DFT results

compound	symmetry	case	observed	method	result
Ti₂TcO₆	No. 162	-	-	DFT-r2SCAN	average volume per atom 10.4 A^3/atom
Co₃AuO₆	No. 12	-	-	r²SCAN+U	magnetic moment per atom 0.00 μ_B/atom
Ni2TeS	P-6m2	-	-	r²SCAN+rVV10	maximum magnetic moment on an individual atom 1.01 Bohr magnetons; J_s 0.00 T; magnitude of the spin polarisation of the Fermi-level density of states 0.00 %; energy of the lowest non-ferromagnetic order relative to the ferromagnetic state -89 meV per magnetic atom
NiAlO₂(100) slab	No. 11	-	-	r²SCAN+U	valence band maximum below the vacuum level 4.66 eV
LiO₂	No. 61	-	LiO2 (Fm-3m): volume = 8.59 Å³/atom (diffraction)	r²SCAN+rVV10	average volume per atom 9.3 A^3/atom
PmTaBr8	P-1	-	-	r²SCAN+rVV10	ΔE_f -1.48 eV/atom
NbPt₃	No. 139	-	-	DFT-r2SCAN	ΔE_f -0.71 eV/atom
V₂CuSn	No. 12	-	-	DFT-r2SCAN	ΔE_f -0.10 eV/atom
Ni7(TeO3)6Cl2	R-3	-	volume = 14.63 Å³/atom (293 K, diffraction)	r²SCAN+U	average volume per atom 14.8 A^3/atom
Co₂Pd₅Pt₂Sn	No. 65	-	-	DFT-r2SCAN	shear modulus 61 GPa; modulus of elasticity 165 GPa
Y₈MnFe₃Sc₃AlO₂₄	No. 9	-	-	DFT-r2SCAN	magnetic moment per atom 0.00 μ_B/atom
Zr₄C₃	No. 142	-	-	DFT-r2SCAN	ΔE_f -0.94 eV/atom
ThTe₂	No. 189	-	-	DFT-HSE06	theoretical bandgap energy 0.00 eV
ordered In₀.₅Ga₀.₅Sb₂	No. 8	spin-restricted	-	r²SCAN+rVV10	average volume per atom 31.1 A^3/atom
Sr₆Ni₃O₁₁	No. 71	-	-	DFT-r2SCAN	magnetic moment per atom 0.00 μ_B/atom
V₂Mn₂C₃	No. 63	-	-	DFT-r2SCAN	magnetic moment per atom 0.74 μ_B/atom